{"compound": "orthorhombic Ag3 P1 S4", "space_group": "Pmn2₁", "system": "substitutional Sb impurity at the P site, 1 of 4 replaced", "measured": "undoped Ag3 P1 S4 (Pmn21): optical gap 2.43 eV (at room temperature, by diffuse reflectance)", "method": "SOGGA", "computed max. energy gap near EF [eV]": 0.699, "computed electronic gap between occupied and empty levels [eV]": 0.699}
{"compound": "rhombohedral Al1 Mn3 Sc2", "space_group": "R3̄m", "system": "neutral Mn-on-Al antisite, 24-atom cell, chemical potentials of the pure elements", "method": "r²SCAN", "remark": "doubtful", "energy of formation [eV]": -0.02}